First-principles data

HSE06@PBE gives ordered In0.5GaAl0.5O3 [Cm] (at 3 GPa) a calculated electronic band gap of 3.49 eV.
LDA gives a sheet of Sc2SeTe2 a calculated electronic band gap of 0.46 eV.
WC gives sphalerite (zinc sulfide) (-2% biaxial strain in the (111) plane) a calculated electronic band gap of 2.28 eV. In experiments on unstrained ZnS (F-43m), the band gap is 3.7 eV (295 K, optical transmission).
PBEsol+D3(BJ) gives ordered Ga0.25Al0.75As [Pm] (+0.75% shear strain between [001] and [100]) a calculated electronic band gap of 1.00 eV. Measurements on unstrained Ga0.25Al0.75As (alloy, F-43m) find a band gap of 2.0 eV (300 K, indirect, Schottky barrier photoresponse).
GW (G₀W₀@PBEsol) predicts that zincblende Si0.5Ge0.5 (at 1 GPa) has a calculated electronic band gap of 0.96 eV. Experiment gives Si0.5Ge0.5 (alloy, amorphous) an optical gap of 1.45 eV (film, hydrogenated a-Si,Ge:H, about 50 at.% Ge, glow discharge, Tauc plot).
PBEsol gives lanthanum aluminate (LaAlO3) [I4/mcm] a calculated electronic band gap of 3.47 eV. Measurements on LaAlO3 (phase not stated) find a band gap of 5.8 eV.
HSE06@PBE gives ordered Mg0.5Zn0.5Ga2O4 [F-43m] a calculated electronic band gap of 4.61 eV. As measured, Mg0.5Zn0.5Ga2O4 (alloy, spinel, Fd-3m) has an optical gap of 4.75 eV (single crystal, optical absorption).
PBEsol+U gives FePI [Pmn21] a calculated electronic band gap of 0.69 eV.
PBE+D3(BJ) predicts that ordered CdS0.75Se0.25 [P3m1] (-1.5% biaxial strain in the (0001) plane) has a calculated electronic band gap of 0.76 eV.
PBE predicts that Sn2AlTaO6 [P4/mmm] (on the lattice of Sn2GaTaO6) has a calculated electronic band gap of 1.43 eV.
HSE06@PBE predicts that Cs2ZnS2 [Ibam] (+1.5% biaxial strain in the (001) plane) has a calculated electronic band gap of 3.99 eV.
HSE06 predicts that Cr2SbTe [P-6m2] (-2.4% biaxial strain in the (0001) plane) has a calculated electronic band gap of 0.00 eV.
HSE03 gives TiRuIrAl [P4mm] (+3% uniaxial strain along [001]) a calculated electronic band gap of 0.00 eV.
PBE gives B1 aluminum nitride a calculated electronic band gap of 4.69 eV. Experiment gives AlN (phase not stated) a band gap of 6.2 eV (extrapolated to 0 K, Varshni fit).
LDA gives AgIn [P4/mmm] a calculated electronic band gap of 0.00 eV.
HSE06@PBE predicts that ordered Cd0.25Zn0.75S0.5Se0.5 [P3m1] (-1.2% biaxial strain in the (0001) plane) has a calculated electronic band gap of 1.53 eV.
HSE06@PBE predicts that silver dithionate (AgSO3) [P21/m] has a calculated electronic band gap of 2.70 eV.
PBE0@PBE gives ordered MgGa0.5Al1.5O4 [Cm] (-0.75% uniaxial strain along [010]) a calculated electronic band gap of 5.86 eV.
GLLB-SC gives a sheet of BiSbSe3 (+4.8% biaxial strain in its plane) a calculated electronic band gap of 0.59 eV.
HSE06@PBE gives InGa3Se3S [P3m1] a calculated electronic band gap of 1.41 eV.
PBEsol gives Cd3ZnSSe3 [Cm] (+3% biaxial strain in the (001) plane) a calculated electronic band gap of 0.47 eV.
PBEsol predicts that a sheet of TiSn2S6 has a calculated electronic band gap of 0.54 eV.
GLLB-SC predicts that barium triselenide (BaSe3) [P-421m] (+3% uniaxial strain along [100]) has a calculated electronic band gap of 1.79 eV. Experiment gives unstrained BaSe3 (P-421m) a band gap of 1.6 eV (powder, optical absorption edge).
PBEsol predicts that cadmium germanium phosphide (CdGeP2) [R3m] (at 12 GPa) has a calculated electronic band gap of 0.00 eV. When CdGeP2 (I-42d) at ambient pressure is measured, the band gap is 1.8 eV.
HSEsol gives ordered Hf0.5Ti0.5O2 [I-4m2] (+0.75% shear strain between [110] and [001]) (remark: doubtful: the cells may differ in a second way, such as a distortion that only some of them made, so their differences needn't come from the stated change) a calculated electronic band gap of 3.99 eV. Measurements on Hf0.5Ti0.5O2 (orthorhombic, Pbcn) find an optical gap of 3.42 eV (film, annealed, indirect allowed transition, XPS Hf:Ti 0.38:0.62, optical absorption).
PBE+U predicts that CuScO2 [P-6m2] (remark: doubtful: so small a gap may close between the k-points) has a calculated electronic band gap of 0.03 eV. Experiment gives CuScO2 (3-layer polytype, R-3m) an optical gap of 3.88 eV (powder, UV-vis absorption spectra).
PBE+D3 predicts that Al4Te2SeS [P3m1] (+3% biaxial strain in the (0001) plane) has a calculated electronic band gap of 0.88 eV.
HSE06@PBE gives HfMoO5 [Pm] a calculated electronic band gap of 2.21 eV.
HSE06 predicts that LuInGa2O6 [Cm] has a calculated electronic band gap of 3.49 eV.
AM05 gives melilite-type La2Si3N4O3 a calculated electronic band gap of 2.89 eV.
PBEsol gives Hf4NbC5 [I4/mmm] a calculated electronic band gap of 0.00 eV.
PBEsol predicts that W3Ta [P2/m] has a calculated electronic band gap of 0.00 eV.